{"formula": "PtAl", "sg": "No. 198", "case": "vacant aluminum site", "xc": "r2SCAN + defect scattering theory", "remark": "not checked against measurements; only the initial slope, as a whole at.% may add far less; spin-orbit coupling would change it", "residual resistivity increase per at.% of defects, dilute limit [μΩ cm per at.%]": 206}
{"formula": "vacuum-separated HfO2 (111) slab containing 2 cation planes and constructed from the non-centrosymmetric orthorhombic structure (space group Pca2_1)", "case": "polar along c, F⁻ addition (positive face) paired with O-to-F exchange (negative face), 1 of each per cell, in-plane area 45 Å²", "xc": "r2SCAN+rVV10", "remark": "not checked against measurements", "in-plane surface stress τ in the direction of the 7.11 Å cell vector (positive in tension) [N/m]": 3.71, "transverse surface stress (90° to the 7.11 Å cell axis, tensile > 0) [N/m]": 3.17, "magnitude of the surface stress f_xy (x along the 7.11 Å cell edge) [N/m]": 0.09}
{"formula": "NiAs-type PtBi", "measured": "electron–phonon coupling constant 0.5264 (single crystal, by McMillan's formula, McMillan relation from measured Tc and calorimetric Debye temperature)", "xc": "PBEsol", "remark": "not checked against measurements", "electron-phonon mass enhancement parameter λ": 0.486, "transport e-ph coupling strength in the a direction, λ_tr,a": 0.460, "c-axis transport electron–phonon coupling constant": 0.511, "ω_log [meV]": 7.87}
{"formula": "monoclinic ZrO2", "sg": "P21/c", "case": "As on Zr's site, charge -2, spin 1/2, about C1 symmetry, nucleus: O with 3 Zr at 2.06 to 2.17 Å, 3.34 Å from the atom with the most spin", "xc": "PBEsol on HSE06 geometries", "remark": "this charge is never the stable one", "¹⁷O isotropic hyperfine coupling constant [MHz]": -8.95, "¹⁷O axial hyperfine parameter b with A∥ = a + 2b [MHz]": -2.66, "site spin magnetisation (Voronoi-cell integration) [electrons]": 0.035}
{"formula": "interstitial H in the Si3N4/Si(001) interface region", "case": "7.2 Å into the Si from interface 1, bonded to 2 Si at charge +1, bonded to 1 Si at charge -1", "xc": "HSE06", "remark": "one site in one model; a metastable level; this method missed its lab check", "E_t − E_v (0/-1), a-Si3N4 [eV]": 2.23, "E_c − E(0/-1), amorphous Si3N4 [eV]": 2.21}
{"formula": "adsorbate-free cubic-phase TaN(100) with structural distortion", "case": "surface Ta atom (bonded to 5 N, and to Cl of the adsorbate; level with the adsorbate-free surface's top heavy atom) beside reacted Cl2 (split into 2 × Cl (on Ta)), surface coverage 0.65 nm⁻²", "xc": "r2SCAN on r2SCAN+rVV10 geometries", "remark": "the thin slab distorts; the surface is metastable, as it has a lower form; other products may be lower", "net Bader charge of the tantalum atom in the ground state [e]": 2.21, "Bader charge of Ta with the core hole (hole charge included) [e]": 1.76}
{"formula": "one adsorbed Cu atom on the bare (110) surface of RuO2", "xc": "r2SCAN+rVV10", "remark": "this method missed its lab check on barriers; the slab's magnetism may be an artefact", "E_a for hopping along the fast-diffusion direction [eV]": 0.221}
{"formula": "hydroxylated α-cristobalite SiO2(101) with 4.9 single silanols per nm²", "case": "reaction O-H* + MoOCl4 → O-MoOCl3* + HCl (first ligand exchange), 1.63 nm² slab cell", "xc": "rev-vdW-DF2//r2SCAN+rVV10", "remark": "r2SCAN+rVV10 missed its lab check on barriers", "surface reaction barrier from the adsorbed reactant, E_act [eV]": 0.55, "saddle-point energy relative to the separated reactants [eV]": -0.21, "backward barrier from the adsorbed products [eV]": 0.42, "overall activation energy, largest rise from any state to a later one, with desorption included [eV]": 0.77}
{"formula": "interstitial H in amorphous In-Zn oxide (In:Zn = 1:1)", "case": "162-atom sample no. 4", "xc": "DD-PBE0", "remark": "a learned potential made the glass; the activation energy is too high, to judge by measurements; corrected for the glass's own relaxation", "migration energy for long-range transport measured from the global-minimum site, charge state +1 [eV]": 1.50}
{"formula": "cleavage of the Si–Si bond in the Si cluster model SiH2(SiH3)-SiH3 by aqueous H2F3⁻", "case": "with 3 extra explicit water molecules and 1 M etchant, via an associative route", "xc": "ωB97M-V/SMD//B3LYP-D4", "remark": "this method missed its lab check", "gas-phase electronic contribution to ΔG‡ at 25 °C [kJ/mol]": 25.9, "continuum solvation term of the activation Gibbs energy ΔG‡ at 25 °C [kJ/mol]": 28.9, "ZPE contribution to ΔG‡ at 25 °C [kJ/mol]": -4.6, "thermal enthalpy term in the activation free energy at 25 °C [kJ/mol]": 1.3, "-TΔS term in the Gibbs free energy barrier at 25 °C [kJ/mol]": 48.8}
{"formula": "GeAsSe", "sg": "No. 52", "case": "carbon replacing selenium", "xc": "DD-RSH-CAM", "remark": "this charge state isn't settled", "C–Ge nearest-neighbour bond length for charge -2 [Å]": 1.90, "off-center distance of the C dopant, charge state -2 [Å]": 0.95}
{"formula": "Rh", "sg": "Fm-3m", "case": "free-standing 1.1 nm thick (111) film, 5 atomic layers, with 8 F atoms/nm² adsorbed in an ordered layer on the top face, 300 K, current along [10-1]", "xc": "r2SCAN", "remark": "not checked against measurements", "Sharvin conductance per unit width with E_F shifted by -0.2 eV [G₀/nm]": 23.0, "Sharvin conductance per unit width with E_F shifted by -0.1 eV [G₀/nm]": 22.9, "Sharvin conductance per unit width with E_F shifted by +0.1 eV [G₀/nm]": 20.8, "Sharvin conductance per unit width with E_F shifted by +0.2 eV [G₀/nm]": 20.7}
{"formula": "Pt(111) with an adatom", "case": "reaction Pt* + 2 HCl(g) + 2 NH3(g) → PtCl2(NH3)2(g) + H2(g) at the added Pt atom (originally bonded to 3 Pt), 1.67 nm² cell", "xc": "r2SCAN+rVV10", "remark": "not checked against measurements; r2SCAN+rVV10's magnetism here may be an artefact", "total reaction energy per atom removed [eV]": -1.84}
{"formula": "underdense amorphous InGaZnO4 of density 4.75 g/cm³", "case": "O atom (bonded to 2 In, 1 Ga and 1 Zn; 2.93 Å from the defect) at an O vacancy holding one H (charge -1; as H on metal; the missing O was bonded to 2 In and 1 Zn; nearest metals In at 1.4 Å, In at 2.4 Å, Zn at 2.6 Å, Ga at 3.1 Å and In at 3.7 Å)", "xc": "r2SCAN", "remark": "such values missed their lab check; a learned potential made the glass; metals trap two of the electrons, and in HSE06 such forms are almost never as stable as charge +1", "NQCC C_Q for ¹⁷O [MHz]": 3.25, "asymmetry parameter of the nuclear quadrupole interaction": 0.65}
{"formula": "gas-phase reaction Fe(C2Me2)(CO)4 → Fe(C2Me2)(CO)3 + CO", "case": "C2Me2: 2-butyne", "xc": "a collision-limit estimate on r2SCAN-D4//PBE0-D3(BJ)", "remark": "not checked against measurements", "log10 of an upper bound on the high-pressure rate constant in s⁻¹ at 200 °C": 9.3, "log10 of an upper bound on the high-pressure rate constant in s⁻¹ at 300 °C": 10.8, "log10 of an upper bound on the high-pressure rate constant in s⁻¹ at 400 °C": 11.8}
{"formula": "the gas-phase ion-pair formation e⁻ + BMe(NH2) → B(NH2)⁺ + CH3⁻ + e⁻", "xc": "PBE0-D3(BJ)//ωB97X-D3(BJ)", "remark": "not checked against measurements", "thermochemical threshold at 0 K [eV]": 12.05}
{"formula": "Ru adatom on a freestanding 2H-WSe2 monolayer", "xc": "HSE06", "remark": "the same atoms are lower as another defect; such sites, shapes and spins missed their lab check", "overall spin moment when the charge is +1 [μ_B]": 3, "d(Ru–Se) to the nearest neighbour at q = +1 [Å]": 2.49, "out-of-plane height of Ru above the monolayer's outer atomic plane in the +1 charge state [Å]": 1.51, "Bader charge of Ru for the defect in charge state +1 [e]": 0.46, "overall spin moment when the charge is 0 [μ_B]": 2, "d(Ru–Se) to the nearest neighbour at q = 0 [Å]": 2.38}
{"formula": "an isolated pair of neutral Ar and Mn atoms", "case": "lowest electronic state found, relative to the separate atoms", "xc": "scalar-relativistic Hartree-Fock", "remark": "not checked against measurements", "interatomic potential at 0.2 Å [eV]": 8622.9, "interatomic potential at 0.25 Å [eV]": 5427.5, "interatomic potential at 0.3 Å [eV]": 3558.3, "interatomic potential at 0.35 Å [eV]": 2414.3, "interatomic potential at 0.4 Å [eV]": 1681.7, "interatomic potential at 0.45 Å [eV]": 1209.3}
{"formula": "Cu3Al", "sg": "No. 59", "case": "exchange of a host Al atom with a neighboring Al vacancy, 3.63 Å hop, jump vector (-0.5, -0.5, -0.33) in fractional coordinates, a < b", "xc": "PBEsol", "remark": "not checked against measurements", "activation barrier for the jump [eV]": 3.12}
{"formula": "a single Cu adatom on Ti(0001) under 3% of biaxial tension", "xc": "transition-state theory on PBEsol", "remark": "not checked against measurements; only a scale, as the barrier is under 3 kT", "Γ_hop per path in the easiest direction at 25 °C [s⁻¹]": 5.1e+11, "Γ_hop per path in the easiest direction at 100 °C [s⁻¹]": 6.8e+11, "Γ_hop per path in the easiest direction at 250 °C [s⁻¹]": 9.5e+11, "Γ_hop per path in the easiest direction at 400 °C [s⁻¹]": 1.1e+12}
{"formula": "Ir", "sg": "No. 225", "case": "compressive loading in the [100] direction, uniaxial stress state", "xc": "r2SCAN", "remark": "not checked against measurements; approximate; only a few wavevectors were tested", "ideal strength (true stress, limited by phonon instability) [GPa]": 46.1, "compressive engineering strain at first instability [%]": 9.3}
{"formula": "elementary step Al(CH3)3F* → Al(CH3)2F* + CH3* on IrAl(110) with mixed Al/Ir termination", "xc": "harmonic transition-state theory on RPBE//rev-vdW-DF2", "remark": "no saddle was found on the path", "base-10 logarithm of the per-site reverse rate constant in s⁻¹ at 300 °C and unit coverages": 6.1}
{"formula": "IrO2F2⁻(g) → IrO2F(g) + F⁻(g)", "xc": "ωB97M-V//ωB97X-D3(BJ)", "remark": "not checked against measurements; unsure, as CCSD(T) disagrees", "energy change on dissociation at 0 K [eV]": 3.19}
{"formula": "the gas-phase dissociative ionization e⁻ + CClBr3 → CBr3 + Cl⁺ + 2 e⁻", "xc": "PBE0-D3(BJ)//ωB97X-D3(BJ)", "thermochemical threshold at 0 K [eV]": 15.77}
{"formula": "β-Si3N4(0001) with 6.0 NH2 and 6.0 NH per nm²", "case": "band of the antisymmetric Si-C stretch of CH3 bonded to Si (mixed with the rock of CH3 bonded to Si; skeletal bend at Si bonded to two C, Cl and N; one mode per cell) at the reacting site after the step N-H* + SiMe3Cl → N-SiMe2Cl* + CH4, 1.5 nm² cell", "xc": "PBEsol", "remark": "such values missed their lab check in r2SCAN+rVV10; the product may have lower forms", "harmonic frequency [cm^-1]": 779}
{"formula": "bare Cu(111)", "case": "reaction Ru(tmm)(CO)3 → Ru(tmm)(CO)2* + CO* (Ru(tmm)(CO)3 = tricarbonyl(trimethylenemethane)ruthenium) at a full inhibitor layer of butylphosphonic acid (bound by BuPO3H2 → PC4H10O3* + ½ H2; 5.4 per nm²), 1.48 nm² cell", "xc": "r2SCAN+rVV10", "remark": "not checked against measurements; a product has no bond to the surface, and might desorb; a surface atom is drawn up, over an unknown barrier; the inhibitors move aside, over an unknown barrier", "reaction energy with the products still adsorbed, referenced to the separated reactants [eV]": 2.43}
{"formula": "acid dissociation [MoO2(C2H4NO2)(C2H5NO2)(OH)] ⇌ [MoO3(C2H4NO2)(C2H5NO2)]⁻ + H⁺ in water", "case": "ligand, in any protonation state: glycinate", "xc": "PBE0-D3(BJ)/SMD//B3LYP-D4 with no outer waters and a literature proton hydration energy", "remark": "the same calculation in ωB97M-V/SMD missed its lab check; the method's mean absolute error on like measurements is 4.1 log units", "pKa (25 °C)": 7.1}
{"formula": "organosilicate glass (SiCOH) with CH2 as a quarter of its bridges (modelled as Si32C16O48H32)", "case": "reaction Si-O + HCl → Si-Cl + H-O of one molecule with one Si-O bond, at one 1.62 Å bond picked as typical, with the attacked Si bonded to 3 O and 1 C, and the leaving O to 2 Si at an angle of 142° to the bond", "xc": "r2SCAN on r2SCAN+rVV10 geometries", "remark": "not checked against measurements; the glass is a bond-switching model", "insertion energy of the intact molecule from the gas phase to a site beside the bond in the empty glass [eV]": -0.01}
{"formula": "HfZrO4", "sg": "Pc", "case": "vacancy of Zr, an ordered alloy, in its lowest form at each charge", "xc": "r2SCAN", "remark": "not checked against measurements", "charge-state -4 relaxation volume, Fermi level pinned to the valence band edge [Å3]": 9.8, "trace of the relaxation volume tensor for q = -4, E_F at the CBM [Å3]": 1.5, "biaxial strain coefficient of the formation energy ((001) plane, tensile strain positive) in charge state -4, Fermi energy at the valence-band maximum [meV/%]": -102, "dE_f/dε (uniaxial stress ∥ [100], tensile ε > 0, q = -4, E_F = E_VBM) [meV/%]": 49}
{"formula": "Si dangling bond (backed by three Si) with added Cl near the interface of nitrided SiO2 on Si(001)", "case": "at a depth of 1.4 Å in the Si from interface 1", "xc": "r2SCAN", "remark": "one site in one model; the site was built around H, so may be tight; a lower structure may be missing; not checked against measurements", "reaction energy ΔE for passivation with a reservoir of Cl2 molecules (Fermi level in the middle of the silicon band gap, negative when exothermic) [eV]": -2.59, "energy of passivation by HCl with elimination of 1/2 H2 (E_F midway between the Si VBM and CBM, negative if exothermic) [eV]": -1.62}
{"formula": "gas-phase dissociation SiF2(NEtMe) → SiF(NEtMe) + F", "xc": "ωB97M-V//ωB97X-D3(BJ)", "remark": "not checked against measurements", "BDE(0 K) [eV]": 4.32}
{"formula": "H⁻ formation from gas-phase CrH⁻ by Cr atom loss", "xc": "ωB97M-V//ωB97X-D3(BJ)", "remark": "not checked against measurements; a ground state's spin is unsure; spin-contaminated", "energy change on dissociation at 0 K [eV]": 1.95}